DFT results

PBEsol predicts that α-V₂O₅ (Pmmn) ((100) biaxial strain, ε = +1%) has a CBM effective mass of 2.76 m₀.
PBE gives a sheet of SnSSe (remark: doubtful) a conduction band minimum below the vacuum level of 5.55 eV.
vdW-DF predicts that a 2D slab of IrO₂ (iridium oxide) (isotropic in-plane strain of +2%) has a min. optical phonon freq. at Γ (imag. as negative) of 385.9 1/cm.
PBEsol gives the Hg-Sn compound HgSn₃ (P6₃/mmc) a formation enthalpy of 0.01 eV atom⁻¹.
PET-MAD-S 1.6 (machine-learned potential) predicts that W2CuAl5 (P4/mmm) (+0.8% biaxial strain in the (110) plane) has an E(ε) − E(0) of 2.118 meV/atom and a direction-averaged in-plane stress σ_ip (positive for tension) of 2.954 GPa.
PET-OMAD-S (machine-learned potential) predicts that Zn₃MoN₄ (zinc molybdenum nitride) (P2₁) has an atomic volume of 12.3 A^3/atom. Measurements on Zn3MoN4 (Pmn21) find a volume of 12.33 Å³/atom (295 K, diffraction).
PBEsol predicts that cubic CaTiO₃ (Cmmm starting structure) (remark: doubtful: it includes the strain energy of another functional's geometry) has a formation enthalpy of -3.20 eV atom⁻¹. Experiment gives CaTiO3 (perovskite, Pnma) a formation enthalpy of -397 kcal/mol (298 K).
PET-OMat-S (machine-learned potential) gives VMoGe2Si2 (F222) an atomic volume of 14.2 A^3/atom.
PBEsol gives alpha-cristobalite SiO₂ (P4₁2₁2) a CBM effective mass of 0.54 m₀. Measurements on SiO2 (amorphous) find an electron mass of 0.5 m_e (film, tunnelling effective mass, thermally grown thin oxide, Fowler-Nordheim tunnelling).
PBE+U predicts that NiSnNb2O8 (C2/m) (-0.5% biaxial strain in the (001) plane) has a hole effective mass (harmonic mean over directions) of 1.458 m₀ and a maximum local spin moment of 1.744 μ_B.
LDA predicts that ZrPt₂Se₆ (zirconium platinum selenide) (P3̄m1) has an average DOS within approximately ±0.2 eV of the Fermi level of 0.158 states/eV per atom.
r2SCAN gives Hf₃Ti₃N₄ (hafnium titanium nitride) (R32) (under 16 GPa) a cell parameter a of 5.278 angstrom, a cell length c of 14.62 angstrom, a density of 10.38 g/cm^3, an average distance from each atom to its closest neighbor of 2.104 angstrom, a distance from hafnium to the closest atom in its first coordination shell of 2.143 angstrom and a distance from hafnium to the furthest atom in its first coordination sphere of 2.206 angstrom.